Computed values

[MEAM (force field)] Mn2FeCo (Amm2), -0.5% biaxial strain in the (001) plane: average volume per atom = 11.8 Å3/atom
[HSE06 hybrid DFT] Ga2InPAs2 (P3m1): average volume per atom = 23.8 Å3/atom
[r²SCAN0] In3GaAl4SbAs7 (Pm), +1.2% biaxial strain in the (100) plane: calculated energy gap = 1.67 eV
[HSE06 hybrid DFT] Ru2PtNiAl4 (P4mm): electronic DOS in a window of about ±0.2 eV centered on the Fermi energy = 0.237 states/eV per atom, Hill-averaged shear modulus GH = 103.8 GPa, Young's modulus E in the Hill approximation = 266.0 GPa, c11 = 307.8 GPa, c12 = 173.3 GPa, c13 = 118.4 GPa
[LDA+SOC] TaPd (P4/nmm), +3% biaxial strain in the (001) plane: electronic DOS in a window of about ±0.2 eV centered on the Fermi energy = 0.650 states/eV per atom, mean Fermi velocity ⟨vF⟩ = 3.894 10⁵ m/s
[mBEEF] SrWO4 (P2/c), +3% uniaxial strain along [001] (remark: doubtful): average electron effective mass = 3.16 m_0
[PET-OMat-S+D3(BJ) (machine-learned potential)] Ti3PtS8 (R-3m), +4.5% biaxial strain in the (0001) plane: E_strain = 28.32 meV per atom, average in-plane normal stress (+ tensile, − compressive) = 5.191 GPa
[r2SCAN meta-GGA] La2FeNiO6 (R-3): average volume per atom = 11.4 Å3/atom
[DFT-LDA] Ca4SeTe3 (Cmmm): K0 = 48 GPa
[DSH] SiC2N4 (Pn-3m) (remark: doubtful: the step to a band edge, which was taken from another method's bands, may not hold here): calculated smallest valence-to-conduction band gap at the same k-point = 7.412 eV
[rev-vdW-DF2] MgCdSn2O4 (Pmm2): formation energy from the elements = -1.54 eV/atom
[DFT (PBEsol)] RbZnInCl6 (P312), on the lattice of CsZnInCl6: K0 = 13 GPa
[evGW@r²SCAN] Ag2TaNbO6 (R3): calculated smallest valence-to-conduction band gap at the same k-point = 4.026 eV
[HSE06 hybrid DFT] Sn3Ge12Pb (P3m1) (remark: doubtful: it includes the strain energy of another functional's geometry): formation energy from the elements = 0.10 eV/atom
[DFT-LDA] V4Pd (Fmmm), at 12 GPa: electronic DOS in a window of about ±0.2 eV centered on the Fermi energy = 1.176 states/eV per atom
[r2SCAN meta-GGA] Li14MnCuO9 (P3) (remark: doubtful: the run may have ended in a false, metastable or unconverged electronic or spin state): electronic DOS in a window of about ±0.4 eV centered on the Fermi energy = 0.290 states/eV per atom, near-EF spin polarization = -5.84 %, maximum site-projected spin moment = 3.602 Bohr magnetons
[rVV10] FeSi2C6P6 (P-31m): mass per unit volume = 2.204 g/cm³, mean distance to the closest neighbouring atom = 1.765 angstrom, unit-cell parameter a = 6.992 angstrom, lattice constant c = 6.581 angstrom, mean distance between the silicon site and the 6 closest atoms = 2.577 angstrom
[r2SCAN meta-GGA] Cs2La2OSe3 (P3m1): average electron effective mass = 0.71 m_0
[PBEsol+DMFT] ZrV2Te4 (C2/m): largest paramagnetic-state d-shell local moment at long times = 2.421 Bohr magnetons, largest instantaneous d-shell moment m_inst = 2.808 Bohr magnetons
[PET-MAD-S 1.6 (machine-learned potential)] bismuth tantalate (I41/amd): average volume per atom = 15.6 Å3/atom; vs measured: BiTaO4 (Pnna): volume = 13.72 Å³/atom (diffraction)
[PET-OMat-S (machine-learned potential)] Fe3CoMnNi (P4mm): c44 = 109.9 GPa, Poisson's ratio (Voigt–Reuss–Hill average) = 0.366
[DFT (PBEsol)] RbCrS2O8 (P-3), +3.6% shear strain between [0001] and [1-100]: maximum site-projected spin moment = 2.766 Bohr magnetons, E_strain = 1.228 meV per atom, τ_shear = 0.763 GPa
[r²SCAN+D3(BJ)-ATM] Ag3GaTe4 (I-42m): electronic DOS in a window of about ±0.2 eV centered on the Fermi energy = 0.639 states/eV per atom
[DFT (PBEsol)] cobalt metastannate (R-3), -3% uniaxial strain along [0001]: electronic DOS in a window of about ±0.2 eV centered on the Fermi energy = 0.680 states/eV per atom, near-EF spin polarization = -99.19 %, maximum site-projected spin moment = 2.568 Bohr magnetons, E_strain = 3.920 meV per atom, applied uniaxial stress (σ > 0 for tension) = -3.906 GPa
[GAM] AgInGeSe4 (I-4): average volume per atom = 29.7 Å3/atom
[r²SCAN+D3(BJ)] CCl3F3Si (C2/m): average electron effective mass = 2.11 m_0
[rSCAN] MgCoIrSn (F-43m): average volume per atom = 15.2 Å3/atom
[r²SCAN+rVV10] VCu7 (Fm-3m): formation energy from the elements = 0.11 eV/atom
[PET-OMat-S (machine-learned potential)] InAl5PSb5 (P3m1): lowest optical-branch frequency at the BZ center (negative for an imaginary mode) = 27.88 cm^-1
[r²SCAN+D3(BJ)-ATM+SOC] Ba3SiAlSn2 (Imm2), on the lattice of Ba3GaAlSn2: electronic DOS in a window of about ±0.2 eV centered on the Fermi energy = 0.481 states/eV per atom
[PBEsol+D3] PbCd3S3Te (R3m) (remark: doubtful: it includes the strain energy of another functional's geometry): formation energy from the elements = -0.50 eV/atom
[r2SCAN meta-GGA] CuSn2Te3 (Immm), +1.2% uniaxial strain along [100]: electronic DOS in a window of about ±0.2 eV centered on the Fermi energy = 0.375 states/eV per atom, E_strain = 0.702 meV per atom, applied uniaxial stress (σ > 0 for tension) = 0.690 GPa